Simulation summary

crystal & symmetry & case & method & remark & result & lab value \\
\hline
Sc2MgGe2 & P4/mbm & - & DFT-r2SCAN & - & formation energy -0.77 eV/atom & - \\
LaY$_3$Sc$_4$O$_{12}$ & Pm & - & DFT-r2SCAN & - & shear modulus 87 GPa; Young's modulus 225 GPa & - \\
Ag$_{24}$VSb$_7$S$_{32}$ & Cm & (010) face & DFT-r2SCAN & perhaps lowered by a distortion & surface energy 0.39 J/m2 & - \\
Cu$_3$V$_4$O$_{12}$ & Im$\bar{3}$ & - & DFT-r2SCAN & - & volume 9.7 Å³/atom & - \\
Cu$_4$Zn$_3$Ga$_2$ & P4/mmm & - & DFT-r2SCAN & - & mean surface energy of the equilibrium shape 1.20 J/m²; share of the equilibrium shape on its main form of face 43 %; flatness of the equilibrium shape 1.052; elongation of the equilibrium shape 1; sphericity of the equilibrium shape 0.93; formation energy of a 5 nm particle 0.030 eV per atom & - \\
ordered Mg$_{0.5}$Cd$_{0.5}$Te$_{0.5}$Se$_{0.5}$ & R3m & - & HSE06+D3 & - & calculated least direct gap 1.92 eV; calculated band gap with spin-orbit coupling 1.62 eV; density 4.86 g/cm³; energy above competing phases 109 meV/atom & - \\
Ta$_6$ReAu & P4/mmm & - & r2SCAN+rVV10 & - & shear modulus 79 GPa; Young's modulus 213 GPa & - \\
La$_8$TiIr$_{24}$Ga$_{15}$ & Cmm2 & (110) face & DFT-r2SCAN & - & surface energy 1.59 J/m2 & - \\
Ca$_{17}$MgGa$_{18}$Se$_{18}$S$_{27}$ & P3m1 & - & DFT-HSE06 & - & calculated band gap with spin-orbit coupling 1.87 eV & - \\
ordered Zr$_{0.5}$Ti$_{0.5}$N & R$\bar{3}$m & (10$\bar{1}$4) face & DFT-r2SCAN & on (10−14), O next to Zr, H to N and Zr & barrier to splitting adsorbed H2O in r2SCAN 0.18 eV; transition-state energy for splitting H2O in r2SCAN -0.527 eV & - \\
Cu$_2$ZnSnSeS$_3$ & Cm & - & DFT-r2SCAN & - & net magnetic moment 0.00 μB/atom & - \\
stannite SnHgCu₂Te₄ & - & interstitial Na atom (Naᵢ) & the study of a defect (r2SCAN, against HSE06's band edges) & - & defect's formation energy in mid-gap, under the growth that favours it 0.71 eV; interstitial's formation energy in mid-gap, from its element -0.89 eV & - \\
In$_{24}$NbAs$_7$O$_{56}$ & C2 & - & DFT-r2SCAN & - & volume 11.5 Å³/atom & - \\
hexagonal yttrium indate & P6$_3$cm & - & DFT-HSE06 & - & volume 13.9 Å³/atom & volume 13.86 Å³/atom (diffraction) \\
ordered BaZr$_{0.875}$Ti$_{0.125}$O$_3$ & P4mm & - & r2SCAN0 & - & calculated band gap 5.40 eV & - \\
HfAu$_2$ & I4/mmm & - & DFT-PBEsol & - & density 17.65 g/cm³; energy above competing phases -44 meV/atom; states at Fermi level 0.52 per eV per atom & - \\
Sc$_5$Ga$_3$ & Pbam & (011) face & r2SCAN+rVV10 & - & surface energy 1.70 J/m2 & - \\
BaGa(BO$_3$)F$_2$ & P6$_3$/m & - & an estimate of Ce³⁺'s light (r2SCAN+U ΔSCF and a learned potential's force constants, scaled to measurement) & - & estimated energy of Ce³⁺'s 5d-4f emission 4.68 eV & - \\
Ag$_3$Sn$_2$ & Pnma & - & r2SCAN+rVV10 & - & bulk modulus 81 GPa & - \\
Mg$_2$CdTe$_3$ & Cc & - & DFT-HSE06 & - & formation energy -0.89 eV/atom & - \\
AgMgGaSe$_3$ & C222$_1$ & - & DD-r2SCANH with spin-orbit coupling & - & excess of the least direct gap over the band gap by DD-r2SCANH 0.01 eV & - \\
Ba$_3$MgSi$_2$O$_8$ & P$\bar{3}$ & - & DFT-HSE06 & - & calculated least direct gap 6.61 eV & - \\
Ac$_6$IrO$_{12}$ & R$\bar{3}$ & temperature: 300 & Boltzmann equation in r2SCAN & - & mean width of the phonons, as a share of their frequency, at 300 K by the Boltzmann equation in r2SCAN 2.23 %; share of the lattice thermal conductivity that is tunnelling between modes at 300 K by the Boltzmann equation in r2SCAN 9.00 % & - \\
TaGa2 & Cmmm & - & DFT-r2SCAN & - & mean surface energy of the equilibrium shape 1.07 J/m²; share of the equilibrium shape on its main form of face 86 %; flatness of the equilibrium shape 1; elongation of the equilibrium shape 1.01; sphericity of the equilibrium shape 0.87; formation energy of a 5 nm particle -0.019 eV per atom & - \\
Y$_3$GaO$_6$ & Cmc2$_1$ & - & DFT-HSE06 & - & formation energy -3.30 eV/atom & - \\
CaNi$_3$ & R$\bar{3}$m & (0001) face & DFT-r2SCAN & on (0001), next to Ca and Ni & energy of H2's fragments side by side in r2SCAN -1.25 eV & - \\
AgMg2InSe4 & Cm & - & r2SCAN+rVV10 & - & formation energy -0.95 eV/atom & - \\
Zn7Ta8WO28 & P1 & - & DFT-r2SCAN & - & volume 12.5 Å³/atom & - \\
KAlSb$_4$ & Pnma & - & r2SCAN+rVV10 & - & density 4.65 g/cm³; energy above competing phases -21 meV/atom; cohesive energy 2.93 eV/atom & - \\
YVO$_3$ & Pnma & - & r2SCANh & - & calculated least direct gap 1.71 eV; density 5.58 g/cm³; energy above competing phases -51 meV/atom & band gap 1.7 eV (perovskite, single crystal, RIXS at O K edge) \\
Sr2NiScPO3 & P4/nmm & - & DFT-r2SCAN & - & bulk modulus 103 GPa & - \\
α-PdSn$_2$ & - & - & DFT-r2SCAN & - & bulk modulus 93 GPa & - \\